DFT results

HSE06 hybrid DFT run on YGaF₆ (Fm3̄m), +1% biaxial strain in the (001) plane finished: theoretical electronic band gap = 8.86 eV
r2SCANh run on LiFeF₄ (Cmmm), +1.6% uniaxial strain along [100], other dimensions held finished: theoretical electronic band gap = 3.77 eV
HSE06 hybrid DFT run on MgCdTe₂ (Cm) finished: theoretical electronic band gap = 2.33 eV
HSE06 hybrid DFT run on epsilon-bismuth sesquioxide, +3% biaxial strain in the (100) plane, other dimensions held finished: theoretical electronic band gap = 3.31 eV [measured: Bi2O3 (phase not stated): band gap = 2.8 eV (n-type electrode)]
HSE06 hybrid DFT run on Ag₂CdSiSeTe₃ (Cm), -3.6% biaxial strain in the (100) plane, other dimensions held finished: theoretical electronic band gap = 1.35 eV
HSE06 hybrid DFT run on wurtzite BAs (P63mc), at 4 GPa finished: theoretical electronic band gap = 1.79 eV [measured: BAs (zincblende, F-43m) at ambient pressure: band gap = 1.82 eV]
DD-RSH-CAM run on Cu2ZnSiS2Se2 (C2) finished: theoretical electronic band gap = 2.57 eV
SG4 run on hcp lutecium finished: theoretical electronic band gap = 0.00 eV [measured: band gap = 0 eV (a metal, no gap)]
HSE12s+SOC run on Zr₃RhCu₂Al₃ (P6̄2m) finished: theoretical electronic band gap = 0.00 eV
vdW-DF3-opt2 run on Sr2TeBrCl (P3m1) finished: theoretical electronic band gap = 2.85 eV
SCAN0 run on Sr₂BiI (R3̄m), on the lattice of Ca2BiI finished: theoretical electronic band gap = 1.93 eV
PBE0 run on BaCuF4 (P4/mbm) finished: theoretical electronic band gap = 6.05 eV
DD-r2SCANH run on PbMgO₂ (Pnma), at 8 GPa finished: theoretical electronic band gap = 3.01 eV
HSE12s run on BeCd₃Se₂Te₂ (Pmm2) finished: theoretical electronic band gap = 1.59 eV
r2SCAN+D3(BJ) run on scandium sesquiselenide (Sc₂Se₃) (P3̄m1), on the lattice of Sc2S3 (remark: doubtful: two programs disagree under rev-vdW-DF2) finished: theoretical electronic band gap = 0.85 eV [measured: unstrained Sc2Se3 (Fddd): band gap = 2.13 eV]
HSE06 hybrid DFT run on Si₇C (P4̄m2), +1% biaxial strain in the (001) plane (remark: doubtful) finished: theoretical electronic band gap = 0.36 eV
HSE06 hybrid DFT run on SrCuSeF (P4/nmm), on the lattice of SrCuSF finished: theoretical electronic band gap = 2.92 eV [measured: SrCuSeF (P4/nmm): band gap = 2.8 eV (film, UV-vis-NIR optical transmission)]
GW (G0W0 from r2SCAN) run on Na2H2ClF3 (Pm) finished: theoretical electronic band gap = 9.01 eV
HSE06 hybrid DFT run on Cd₃HgSb₄As₄ (R3m), +1.5% biaxial strain in the (0001) plane finished: theoretical electronic band gap = 0.00 eV
DSH+SOC run on xenon(II) fluoride (XeF₂) (I4/mmm) finished: theoretical electronic band gap = 7.29 eV
HSE06 hybrid DFT run on barium zirconium oxide (BaZrO₃) (I4/mcm) finished: theoretical electronic band gap = 4.73 eV [measured: BaZrO3 (Pm-3m): band gap = 4.93 eV (powder, diffuse reflectance)]
DFT (PBEsol) run on Ag₂InAlO₄ (P3̄m1), on the lattice of Ag2InGaO4 finished: theoretical electronic band gap = 0.68 eV
DD-PBE0 run on fergusonite lanthanum orthoniobate, -2.4% biaxial strain in the (001) plane finished: theoretical electronic band gap = 5.65 eV [measured: LaNbO4 (C2/c): optical gap = 4.35 eV (from a fit that allows for excitons, at an unstated temperature, by diffuse reflectance, on a powder)]
HSE06+D3(BJ) run on Ca₂GaAl (R3m), on the lattice of Ba2GaAl finished: theoretical electronic band gap = 0.00 eV
r2SCAN meta-GGA run on SrBiBO4 (C2/m), on the lattice of BaBiBO4 finished: theoretical electronic band gap = 3.39 eV
HSE06 hybrid DFT run on InGa6P7 (R3m), +2% biaxial strain in the (0001) plane, other dimensions held finished: theoretical electronic band gap = 1.83 eV
PBEsol+DMFT run on BaRuZnGe₂ (I4̄m2) finished: theoretical electronic band gap = 0.00 eV
HSE06 hybrid DFT run on AuSn (P2/m) finished: theoretical electronic band gap = 0.00 eV [measured: AuSn (B8_1, P63/mmc): band gap = 0 eV (a metal, no gap)]
HSE06 hybrid DFT run on Si₄C₃Ge (Pmm2) finished: theoretical electronic band gap = 0.00 eV
r2SCAN meta-GGA run on CuZnGe (F4̄3m), on the lattice of AuZnGe finished: theoretical electronic band gap = 0.00 eV
M08-SO run on Mg5S4Te (R3m) finished: theoretical electronic band gap = 3.43 eV
LDA (VWN) run on Sn₂TiSe₄Te₂ (C2/m) finished: theoretical electronic band gap = 0.00 eV